Q: What does DFT-PBEsol give for Cs2PoBrCl5 (space group I4mm) (biaxially strained by +3% in the (100) plane)?
A: The orientationally averaged electronic relative permittivity ε_r,∞ is 3.251, the directionally averaged long-wavelength refractive index is 1.803 and the lowest zone-center optical phonon frequency (negative if imaginary) is 13.01 1/cm.

Q: What does DFT-PBEsol give for RhKO2 (space group Fd-3m)?
A: The V/N is 12 Å3/atom.

Q: What does PBEsol+D3(BJ) give for beta1-AlCu3 (space group Fm-3m)?
A: The calculated band gap is 0.0 eV.

Task: estimate the DFT (r2SCAN) result for RhZnAl4 (space group I41/amd).
Answer: ρ_ph(300 K) in the ab plane 10.57 μΩ cm, phonon-induced electrical resistivity in the c direction at 300 K 10.42 μΩ cm, e-ph coupling constant 0.414 and electron mean free path λ (300 K) 10.72 nm

Q: What does hybrid DFT (HSE06) give for TiLi2K2Se4 (space group C2/m)?
A: The formation energy per atom is -1.3 eV per atom.

Task: estimate the MS-B86bl result for TaW (space group Fd-3m).
Answer: electronic DOS in a window of about ±0.2 eV centered on the Fermi energy 0.696 states/eV per atom

Q: What does SevenNet-0 (machine-learned potential) give for Zn5SnSi (space group P4/mmm)?
A: The formation energy per atom is 0.1 eV per atom.

Task: estimate the AM05 result for body-centered cubic Mo (-1.5% axial strain in the [001] direction).
Answer: V/N 15 Å3/atom
In the lab, unstrained Mo (Im-3m) shows a volume of 15.59 Å³/atom (diffraction).

Q: What does hybrid DFT (HSE06) give for Nb2SrBa3O9 (space group P-3m1) (biaxially strained by -4.5% in the (10-10) plane)?
A: The lowest zone-center optical phonon frequency (negative if imaginary) is -119.2 1/cm.

Task: estimate the BLYP result for CoMn2CrTa2 (space group C2/m).
Answer: electronic DOS in a window of about ±0.2 eV centered on the Fermi energy 1.296 states/eV per atom

Q: What does WC give for AgBa2 (space group P-3m1)?
A: The electronic DOS in a window of about ±0.2 eV centered on the Fermi energy is 0.768 states/eV per atom, the ⟨v_F⟩ is 4.548 10⁵ m/s, the ħω_p (directional average) is 3.230 eV, the in-plane Drude plasma frequency is 3.103 eV, the Drude plasma energy ħω_p along the c axis is 3.470 eV and the product of resistivity and electron mean free path, averaged over directions is 23.32 10⁻¹⁶ Ω m².

Q: What does DFT (LDA) give for 1T-MnSe2 (space group P-3m1)?
A: The electronic DOS in a window of about ±0.2 eV centered on the Fermi energy is 0.670 states/eV per atom, the ⟨v_F⟩ is 2.429 10⁵ m/s, the spin polarization near the Fermi level is -37.30 % and the maximum spin magnetic moment on a single atom is 2.776 μ_B.
In experiments on MnSe2 (cubic, Pa-3), the ordered moment is 5 μB (for Mn, 4.2 K).

Q: What does DFT (r2SCAN) give for TaSiC2 (space group P6_3mc) (remark: without LO-TO splitting)?
A: The ω_max(Γ) is 723 1/cm.

Task: estimate the DFT-PBEsol result for W8NbMo (space group P-1) (-1.5% biaxial strain in the (001) plane) (remark: doubtful).
Answer: electronic DOS in a window of about ±0.2 eV centered on the Fermi energy 0.462 states/eV per atom

Q: What does DFT (r2SCAN) give for NbCuO3 (space group C2/m) (biaxially strained by +2.4% in the (001) plane)?
A: The maximum first-shell bond length around oxygen is 2.099 Å and the strain perpendicular to the (001) plane is -0.713 %.

Task: estimate the hybrid DFT (HSE06) result for Sr2SnF8 (space group C2/m) (remark: without LO-TO splitting).
Answer: ω_max(Γ) 612 1/cm

Q: What does MACE-MPA-0 (machine-learned potential) give for InY2La (space group P4/mmm)?
A: The lowest zone-center optical phonon frequency (negative if imaginary) is 67.23 1/cm.

Task: estimate the r2SCAN+D3(BJ)-ATM result for MoTa3SiP3 (space group Amm2).
Answer: electronic DOS in a window of about ±0.2 eV centered on the Fermi energy 0.229 states/eV per atom

Q: What does r2SCAN+D3(BJ) give for Bi3AsSe6 (space group R3m) (biaxially strained by +1% in the (0001) plane)?
A: The lowest zone-center optical phonon frequency (negative if imaginary) is -41.95 1/cm.

Q: What does mBEEF give for RuCaSr2O6 (space group I4/m)?
A: The formation energy per atom is -2.4 eV per atom.

Q: What does hybrid DFT (HSE06) give for ZrCu4Al (space group F-43m) (remark: doubtful: it includes the strain energy of another functional's geometry)?
A: The formation energy per atom is -0.2 eV per atom.

Task: estimate the DFT-PBEsol result for Be2C3 (space group Pnnm) (remark: doubtful).
Answer: harmonic average of the effective mass of holes over crystal directions 0.920 m₀

Q: What does DFT-PBEsol give for ScLaS3 (space group Cmcm) (cell parameters taken from LaYS3) (remark: without LO-TO splitting)?
A: The ω_max(Γ) is 306 1/cm.

Q: What does DFT (r2SCAN) give for Ga2ZnS2Te2 (space group P1)?
A: The harmonic average of the effective mass of holes over crystal directions is 0.560 m₀.

Q: What does GFN1-xTB (tight binding) give for Al5P4As (space group I-4m2) (-3.6% axial strain in the [100] direction)?
A: The V/N is 21 Å3/atom.

Q: What does hybrid DFT (HSE06) give for ZnTe (space group P42/mnm)?
A: The calculated band gap is 2.3 eV.
As measured, ZnTe (sphalerite, F-43m) has a band gap of 2.25 eV (at Γ).

Task: estimate the hybrid DFT (HSE06) result for AlHg2AgTe4 (space group I-42m) (at a pressure of 6 GPa) (remark: without LO-TO splitting).
Answer: ω_max(Γ) 347 1/cm

Task: estimate the PET-OMAD-S (machine-learned potential) result for AlNbO4 (space group P2/c) (remark: without LO-TO splitting).
Answer: ω_max(Γ) 820 1/cm

Q: What does HISS give for BaNi2Ti2O7 (space group I4/mmm) (remark: not the ground state)?
A: The V/N is 11 Å3/atom.

Task: estimate the DFT-PBEsol result for Pt3SrP (space group P4mm).
Answer: V/N 18 Å3/atom

Q: What does PET-OMAD-S+D3(BJ) (machine-learned potential) give for Mg2ClI3 (space group Pm)?
A: The V/N is 29 Å3/atom.

Task: estimate the DFT-PBEsol result for Mg2SSe (space group P-4m2) (biaxially strained by +1.5% in the (100) plane).
Answer: V/N 25 Å3/atom